Ni2 Pt1 Si8 Ti1 (Cmmm) was studied in GGA-PBE (remark: doubtful: it includes the strain energy of another functional's geometry), where its formation energy from the elements equals -0.26 eV per atom.
α-MoB2 (-1% biaxial strain in the (0001) plane) was studied in r²SCAN, where its average volume per atom equals 8.7 Å3/atom. In the lab, unstrained MoB2 (P6/mmm) shows a volume of 8.14 Å³/atom (diffraction).
C9 Ge2 Sn3 (R3m) (at 0.5 GPa) was studied in rev-vdW-DF2, where its calculated energy band gap equals 0.00 eV.
Within Tersoff (force field), Ge9Si (R3m) (+2.25% shear strain between [1-100] and [0001]) is found to have a strain energy of 1.804 meV per atom and a shear stress of 1.168 GPa.
1T-HfSe2 (P-3m1) was studied in PBE+D3(BJ) (remark: doubtful: the gap is so narrow that the bands may be inverted), where its me* equals 0.40 m_0.
Mg1 Na2 O4 Pb1 (I-4m2) (at 3 GPa) was studied in GGA-PBEsol, where its elastic stiffness c33 equals 163.2 GPa and its elastic stiffness c44 equals 67.59 GPa.
InGaS2 (R3m) was studied in HSE06@PBE, where its calculated energy band gap equals 1.65 eV.
Within GGA-PBE, ZnSnCl6 (R-3) is found to have a bulk modulus B of 24 GPa.